First-principles data

WRhP (Pnma) (no spin) was studied in r2SCAN+rVV10, where its volume equals 13.5 Å³ per atom.
NbRuS4 (C2/m) was studied in r²SCAN, where its volume equals 20.0 Å³ per atom.
Al2SiO5 (Imm2) was studied in r²SCAN, where its volume equals 10.9 Å³ per atom. In the lab, Al2SiO5 (P-1) shows a volume of 9.19 Å³/atom (diffraction).
Within r²SCAN, PtSiO4 (P-1) is found to have a volume of 13.3 Å³ per atom.
Within r²SCAN, Zr2RuIrB4 (Pmn21) is found to have a volume of 11.5 Å³ per atom.
Within r2SCAN+U, Ba2ZrMoO6 (Cm) is found to have a volume of 14.2 Å³ per atom.
Within r2SCAN+U+rVV10, CoTaO4 (P21/c) is found to have a volume of 10.9 Å³ per atom.
Within r²SCAN, FeCoGa (P-3m1) is found to have a volume of 12.0 Å³ per atom.
Within r²SCAN, AlZr3N5 (Amm2) is found to have a volume of 12.2 Å³ per atom.
Mg2GeSiO6 (I212121) (no spin) was studied in r2SCAN+U+rVV10, where its volume equals 9.8 Å³ per atom.
In2Sn2O5 (P-3m1) was studied in r2SCAN+rVV10, where its volume equals 14.4 Å³ per atom.
Fe2GaO4 (P4122) was studied in HSE06, where its volume equals 10.5 Å³ per atom.
Within r2SCAN+rVV10, Si2Se3 (R-3c) is found to have a volume of 26.3 Å³ per atom.
LiSn2As2 (R-3m) was studied in rev-vdW-DF2, where its volume equals 23.9 Å³ per atom.
Within HSE06+D3, GaTe2O4F3 (C2/c) is found to have a volume of 14.6 Å³ per atom.
MnZr2O5 (Cmcm) was studied in r2SCAN+U, where its volume equals 14.0 Å³ per atom.
Co2MnO3 (Imm2) was studied in r2SCAN+U, where its volume equals 12.3 Å³ per atom.
LuIrO4 (C2/m) was studied in r²SCAN, where its volume equals 13.3 Å³ per atom.
MgTi3O6 (R3) (no spin) was studied in r²SCAN, where its volume equals 10.2 Å³ per atom.
Within r2SCAN+rVV10, alpha-mercury(II) sulfide is found to have a volume of 23.8 Å³ per atom. When it is measured, the volume is 23.55 Å³/atom (diffraction).
Within r2SCAN+rVV10, FeScSe3 (P21/m) is found to have a volume of 23.9 Å³ per atom.
InTiO (Pmmn) was studied in r²SCAN, where its volume equals 17.2 Å³ per atom.
Within r2SCAN+rVV10, BiCuVO6 (P1) is found to have a volume of 12.9 Å³ per atom.
Mg2Al2O5 (P-1) was studied in r²SCAN, where its volume equals 9.3 Å³ per atom.
LaCu3O6 (P21/c) was studied in r²SCAN, where its volume equals 12.0 Å³ per atom.
InGa3S6 (P-31m) was studied in r2SCAN+rVV10, where its volume equals 21.6 Å³ per atom.
Fe2GaVO6 (R3) was studied in r2SCAN+U, where its volume equals 10.1 Å³ per atom.
Within r2SCAN+rVV10, AuSb4P5 (P1) is found to have a volume of 24.6 Å³ per atom.
NiCu4P2 (Cmcm) was studied in r2SCAN+rVV10, where its volume equals 12.7 Å³ per atom.
InGe (P-3m1) was studied in r²SCAN, where its volume equals 27.1 Å³ per atom.
Within r²SCAN, CuZr2O5 (Cmmm) is found to have a volume of 14.5 Å³ per atom.
Within r²SCAN, InTa3N6 (Ia-3) is found to have a volume of 12.1 Å³ per atom.